DFT results

DFT-PBEsol run on Ag10PtAu [Fmmm], +3% biaxial strain in the (100) plane (remark: without LO-TO splitting) finished: maximum zone-center phonon frequency (no LO-TO splitting) = 183 1/cm
MACE-MPA-0 (machine-learned potential) run on TaRhP [P-62m] finished: formation enthalpy = -0.82 eV per atom
MACE-MPA-0 (machine-learned potential) run on AlB2-type zirconium diboride finished: volume per atom = 10.4 Å^3/atom; vs expt.: volume = 10.18 Å³/atom (diffraction)
AM05 run on Mg2ZrTiN4 [P2/m] (remark: doubtful: it includes the strain energy of another functional's geometry) finished: formation enthalpy = -1.35 eV per atom
DFT (r2SCAN) run on TiGeSi [Cmmm], on the lattice of WGeSi finished: electrical resistivity at 300 K = 27.1 uOhm cm
HSEsol run on Au2Nb3 [I4/mmm], at 3 GPa finished: density of states within about 0.2 eV of the Fermi energy = 0.579 states/eV per atom
DFT (r2SCAN) run on MgLa2HfO6 [C2/m] finished: low-frequency dielectric constant = 32.6
LC-ωPBE run on Ga3Al2P4Sb [R3m] finished: theoretical direct gap Eg,dir = 5.385 eV
PET-MAD-S 1.6 (machine-learned potential) run on Ti4AuSiC2 [P-6m2] finished: volume per atom = 13.3 Å^3/atom
WC run on Nb3Zn [Pm-3m] finished: volume per atom = 16.7 Å^3/atom
optB88-vdW run on BFCl2 [Cmcm], at 1.5 GPa finished: volume per atom = 18.4 Å^3/atom
hybrid DFT (HSE06) run on In3GaP3As [Pm], at 6 GPa finished: a-axis lattice constant = 5.713 Å, length of lattice vector b = 4.017 Å, c = 8.077 Å, crystallographic density Dx = 5.213 g/cm³, average nearest-neighbor distance ⟨dNN⟩ = 2.419 Å, shortest bond length from As to its first coordination sphere = 2.403 Å
AM05 run on TaV2Pd9 [P-3m1] (remark: doubtful: it includes the strain energy of another functional's geometry) finished: mixing energy relative to VPd3 and TaPd3 in the Pm-3m structure = -49.86 meV per atom
AM05 run on SnZn4Se5 [I-4] (remark: doubtful: it includes the strain energy of another functional's geometry) finished: formation enthalpy = -0.52 eV per atom
hybrid DFT (HSE06) run on Fe2NiPb [F-43m] (remark: doubtful: the run may have ended in a false, metastable or unconverged electronic or spin state) finished: lowest optical phonon frequency at Γ (imaginary shown as negative) = 148.7 1/cm
DFT (r2SCAN) run on LiRuF6 [P312], +3% biaxial strain in the (11-20) plane finished: maximum spin magnetic moment on a single atom = 1.835 Bohr magnetons, energy relative to the unstrained structure = 4.335 meV per atom, average in-plane stress (tensile positive) = 1.838 GPa
hybrid DFT (HSE06) run on BaBi2O6 [P-31m] finished: theoretical bandgap = 2.96 eV; vs expt.: optical gap = 2.6 eV (diffuse reflectance)
PET-OMAD-S (machine-learned potential) run on β1-trinickel silicide, +2% uniaxial strain along [110] (remark: without LO-TO splitting) finished: maximum zone-center phonon frequency (no LO-TO splitting) = 336 1/cm
DFT-PBEsol run on stannite Cu2HgGeTe4 [I-42m] finished: lowest optical phonon frequency at Γ (imaginary shown as negative) = 35.88 1/cm
MACE-MPA-0 (machine-learned potential) run on Ni3Cu [I4/mmm] (remark: without LO-TO splitting) finished: maximum zone-center phonon frequency (no LO-TO splitting) = 254 1/cm
PBEsol+SOC run on NaICl6 [R-3] finished: elastic stiffness coefficient c33 = 21.53 GPa, elastic stiffness coefficient c44 = 6.07 GPa, Hill-averaged Poisson ratio = 0.293, polycrystalline P-wave velocity = 2.564 km/s, transverse sound velocity vt of the polycrystalline aggregate = 1.387 km/s, ΘD (elastic) = 152.4 K
PET-MAD-S 1.6+D3(BJ) (machine-learned potential) run on YHBr2 [P63/mmc] finished: volume per atom = 22.0 Å^3/atom
PET-OMat-S (machine-learned potential) run on AgCd2InS4 [I-42m], -3% biaxial strain in the (001) plane finished: energy relative to the unstrained structure = 7.099 meV per atom, average in-plane stress (tensile positive) = -1.476 GPa
hybrid DFT (HSE06) run on AuAgIn4 [P2/m], on the lattice of AuAgSn4 finished: density of states within about 0.2 eV of the Fermi energy = 0.352 states/eV per atom
DFT-PBEsol run on Ga2Se2Te [I41md], +1% uniaxial strain along [001], other dimensions held finished: low-frequency dielectric constant = 10.0
MACE-MPA-0 (machine-learned potential) run on LuWO4 [P2/c], +0.8% biaxial strain in the (010) plane finished: volume per atom = 12.2 Å^3/atom
AM05 run on NbW2Mo9 [Immm] finished: density of states within about 0.4 eV of the Fermi energy = 0.580 states/eV per atom
DFT-PBEsol run on CsLiSnBr4Cl2 [C2], -3% biaxial strain in the (001) plane, other dimensions held (remark: without LO-TO splitting) finished: maximum zone-center phonon frequency (no LO-TO splitting) = 311 1/cm
HSE12s run on CoNiB2 [Amm2], at 8 GPa finished: theoretical bandgap = 0.00 eV
DFT-PBEsol run on TiWCoCu [Pmmm], -1% uniaxial strain along [001] finished: lowest optical phonon frequency at Γ (imaginary shown as negative) = 131.4 1/cm
DFT-PBEsol run on NaLiSn2I6 [R3] finished: elastic stiffness coefficient c13 = 14.92 GPa, elastic stiffness coefficient c33 = 26.14 GPa, elastic stiffness coefficient c44 = 8.56 GPa, Hill-averaged Poisson ratio = 0.346, polycrystalline P-wave velocity = 2.342 km/s, transverse sound velocity vt of the polycrystalline aggregate = 1.135 km/s
TASK run on InFeNAs [R3m] (remark: doubtful) finished: degree of spin polarisation around EF = -19.66 %